rigid-ion Morse (force field) run on Zr₂TiGeO₈ (Cm, no. 8), (010) biaxial strain, ε∥ = -3.6%, ε⊥ = 0 (remark: doubtful: it relaxed to a cell whose proportions differ from the given one's by over 8%) finished: strain energy = 58.95 meV/atom, average of the two in-plane principal stresses (tension taken as positive) = -22.50 GPa
DFT-LDA run on SrCoSO₂ (P4/mmm, no. 123) finished: magnetic moment per atom = 0.49 Bohr magnetons per atom
GGA-PBE run on Ga3PAs2 (P3m1), on the lattice of In3PAs2 finished: bulk modulus B0 = 17 GPa
PET-OMAD-S+D3(BJ) (machine-learned potential) run on 2H-CuInO2 (P63/mmc), +1.2% biaxial strain in the (0001) plane (remark: without LO-TO splitting) finished: highest-frequency Γ mode without LO–TO splitting = 721 cm⁻¹; vs measured: unstrained CuInO2 (3-layer polytype, R-3m): highest zone-centre phonon = 678 cm⁻¹ (powder, Raman)
r2SCAN meta-GGA run on LiAg₂Pb (Fm3̄m, no. 225) finished: calculated VBM–CBM gap = 0.00 eV
GGA-PBEsol run on alpha-TeO2 (P41212) finished: cell volume per atom = 14.4 Å³/atom; vs measured: volume = 14.70 Å³/atom (diffraction)
GGA-PBE run on ordered Ga₀.₂₅Al₀.₇₅Sb (R3m, no. 160), (0001) in-plane biaxial strain of -0.75% finished: strain energy = 1.207 meV/atom, average of the two in-plane principal stresses (tension taken as positive) = -0.839 GPa
PET-OMat-S (machine-learned potential) run on wurtzite AlN, uniaxially strained by +2% along [0001] (remark: without LO-TO splitting) finished: highest-frequency Γ mode without LO–TO splitting = 689 cm⁻¹; vs measured: AlN (F-43m): highest zone-centre phonon = 646 cm⁻¹ (film, infrared spectroscopic ellipsometry)